DFT results

ordered Sc0.5Al0.5N (P-4m2, No. 115)
functional: DFT-PBE
E_form: -1.4 eV per atom

CsCl-type LiAg
functional: DFT-PBE
bulk modulus B: 42 GPa

2H-SnS2 (P-3m1), -0.5% biaxial strain in the (0001) plane
functional: LDA (VWN)
computed energy band gap: 1.1 eV
measured: unstrained SnS2 (hexagonal, P-3m1): band gap 2.3 eV

ordered Mg0.5Zn0.5O (R-3m, No. 166), (11-20) plane strained biaxially by +1.5%
functional: DFT-PBEsol
strain energy: 4.240 meV per atom
⟨σ_∥⟩ (tension positive): 4.943 GPa

zinc-blende BeS (F-43m)
functional: PET-OMAD-S (machine-learned potential)
remark: without LO-TO splitting
highest-frequency Γ mode without LO–TO splitting: 574 cm^-1

Heusler TiNi2Sn, at p = 6 GPa
functional: DFT-PBEsol
bulk modulus B: 201 GPa

cubic triniobium tin
functional: DFT-PBE
volume: 19 Å³ per atom
measured: volume 18.33 Å³/atom (diffraction)

6H-silicon carbide, -1.5% [0001] uniaxial strain
functional: PBE+D3(BJ)
hole conductivity effective mass (directional harmonic mean): 0.519 m₀
strain energy: 4.335 meV per atom
uniaxial tensile stress (negative in compression): -8.291 GPa
measured: SiC (6H, P63mc): hole mass 1 m_e (p-type, Hall measurements)